Simulation summary

OFR2 run on orthorhombic CaBr2 finished: lattice constant a = 6.467 Å, lattice constant b = 6.848 Å, lattice constant c = 4.273 Å [observed: a = 6.584, b = 6.871, c = 4.342 Å (diffraction, on the paper's own axes)]